When Ca₂SbF in Pmmn is calculated with optB86b-vdW, the calculated smallest direct gap is 0.966 eV.
When BaMgAg in P4/nmm is calculated with r2SCAN+rVV10 (remark: doubtful: the average over energy may be far from the value at the Fermi level itself, and can even change the other way), the electronic DOS in a window of about ±0.2 eV centered on the Fermi energy is 0.790 states/eV per atom.
When NaAlSe₂ in C2 (uniaxial ε_[010] = +2.4%, ε⊥ = 0) is calculated with MACE-MPA-0 (machine-learned potential), the strain energy is 1.519 meV/atom and the uniaxial stress σ (positive in tension) is 0.538 GPa.
When Ba2MgCd3Sb4 in C222 is calculated with SCAN (remark: doubtful: it includes the strain energy of another functional's geometry), the energy relative to the composition-weighted average of BaMg₂Sb₂ and BaCd₂Sb₂ in their I4/mmm forms is -6.849 meV/atom.
When HfInN₂ in P4/mmm is calculated with r2SCAN, the calculated density is 10.74 g/cm³, the mean distance to the closest neighbouring atom is 2.302 Å, the mean separation ⟨d⟩ between hafnium and its 6 closest neighbors is 2.316 Å and the mean separation ⟨d⟩ between indium and its 6 closest neighbors is 2.316 Å.
We ran PET-OMat-S (machine-learned potential) on CuNiSn₄ in R-3m and found that its stiffness matrix element C44 is 28.12 GPa, its ν (Hill average) is 0.366, its longitudinal wave velocity of the polycrystalline aggregate is 3.595 km/s, its aggregate shear-wave velocity VS is 1.652 km/s and its elastic-constant Debye temperature TD is 198.3 K.
We ran PBEsol on ordered Mg₀.₆Zn₀.₄O in Immm and found that its cell volume per atom is 9.5 Å3/atom.
When Pb3O4 in Pbam (-0.75% biaxial strain in the (100) plane) is calculated with LDA, the strain energy is 1.076 meV/atom and the average in-plane normal stress (+ tensile, − compressive) is -1.328 GPa.
We ran PBEsol on MoPd in Pmma and found that its calculated electronic band gap is 0.00 eV.
When NiSi2 in Fm-3m (-0.75% biaxial strain in the (110) plane) is calculated with WC, the electronic DOS in a window of about ±0.2 eV centered on the Fermi energy is 0.296 states/eV per atom and the average Fermi velocity is 6.452 10⁵ m/s.
When LaRu₂GeP in I4mm is calculated with PBEsol, the (ρλ)_ab is 23.81 10⁻¹⁶ Ω m², the ρ0λ along c is 9.334 10⁻¹⁶ Ω m², the ν (Hill average) is 0.245, the longitudinal wave velocity of the polycrystalline aggregate is 5.466 km/s, the aggregate shear-wave velocity VS is 3.177 km/s and the elastic-constant Debye temperature TD is 405.1 K.
When PdNiP in P-62m is calculated with SevenNet-l3i5 (machine-learned potential), the formation enthalpy is -0.48 eV/atom.
We ran PBEsol on Ag₂HgGeS₂Te₂ in C2 (uniaxial strain ∥ [010]: -3%) (remark: doubtful: the gap is so narrow that the bands may be crossed or inverted) and found that its calculated smallest direct gap is 0.155 eV.
When BeCdZn₄S₂TeSe₃ in P1 is calculated with r2SCAN, the mean separation ⟨d⟩ between cadmium and its 4 closest neighbors is 2.589 Å.
We ran HSE06 on IrRhIn2 in Fm-3m and found that its electronic DOS in a window of about ±0.2 eV centered on the Fermi energy is 0.409 states/eV per atom and its average Fermi velocity is 5.006 10⁵ m/s.
When Ti₃Pt₂PdGa₂Al in Amm2 is calculated with PBEsol, the K0 is 161 GPa.
We ran r2SCAN on Ca₂CuO₃ in Immm (uniaxial strain ∥ [100]: -1%) (remark: without LO-TO splitting) and found that its highest optical phonon frequency at Γ is 656 cm⁻¹. Experiment gives unstrained Ca2CuO3 (Immm) a highest zone-centre phonon of 670 cm⁻¹ (powder, FTIR transmission).
When Cs₂LiIrO₆ in Fm-3m is calculated with MACE-MPA-0+D3(BJ) (machine-learned potential), the cell volume per atom is 15.8 Å3/atom.
We ran AM05 on AgInSn₂ in P4/mmm and found that its lowest optical phonon frequency at Γ (imaginary shown as negative) is 39.47 cm⁻¹.
When SnBr₂ in C2/m (uniaxial strain ∥ [100]: +1.5%) is calculated with rVV10, the calculated electronic band gap is 1.68 eV. In the lab, unstrained SnBr2 (Pnma) shows a band gap of 3.4 eV (powder, 300 K, diffuse reflectance).
When In6AlSb7 in I-4m2 is calculated with r2SCAN (remark: without LO-TO splitting), the highest optical phonon frequency at Γ is 304 cm⁻¹.
We ran MS0 on V₃Mo₂Ru in P4/mmm and found that its cell volume per atom is 14.0 Å3/atom.
We ran HSE06 on CsLiGeF₆ in P312 (ε_biax = +3% in the (0001) plane) and found that its calculated electronic band gap is 8.42 eV.
We ran SevenNet-l3i5 (machine-learned potential) on Sc₂Ni₃Pt in R-3m and found that its stiffness matrix element C44 is 44.50 GPa, its ν (Hill average) is 0.353, its longitudinal wave velocity of the polycrystalline aggregate is 5.009 km/s, its aggregate shear-wave velocity VS is 2.387 km/s and its elastic-constant Debye temperature TD is 326.5 K.
When HfPdCuIn in F-43m is calculated with HISS, the calculated electronic band gap is 0.00 eV.
We ran PBEsol+D3(BJ) on Al3As2Sb in I-4m2 and found that its calculated electronic band gap is 1.09 eV.
When SrCaAuSb in F-43m (+1.5% uniaxial strain along [100], other dimensions held) is calculated with PET-OMAD-S (machine-learned potential), the lowest optical phonon frequency at Γ (imaginary shown as negative) is 38.17 cm⁻¹.
We ran OFR2 on ScIn2AlN4 in Cmmm (remark: doubtful) and found that its harmonic mean of the directional hole effective masses is 0.600 m₀.
We ran PBEsol on ZnSiN₂ in P3m1 and found that its harmonic mean of the directional hole effective masses is 0.635 m₀, its Hill-averaged shear modulus GH is 94.91 GPa, its aggregate Young's modulus Y (VRH) is 243.2 GPa, its stiffness matrix element C11 is 321.4 GPa and its stiffness matrix element C12 is 126.5 GPa.
When Ti₄Zr₄BiSb₃ in Amm2 is calculated with r2SCAN, the electronic DOS in a window of about ±0.4 eV centered on the Fermi energy is 0.897 states/eV per atom and the highest Γ-point phonon frequency of the simulation cell is 263.4 cm⁻¹.
When Ti₂WAl in P4/mmm is calculated with PBEsol, the lowest optical phonon frequency at Γ (imaginary shown as negative) is 189.1 cm⁻¹.
When CdSiPBi in I2₁2₁2₁ (uniaxial strain ∥ [010]: -1.2%) is calculated with r2SCAN+D4, the strain energy is 0.630 meV/atom and the uniaxial stress σ (positive in tension) is -0.627 GPa.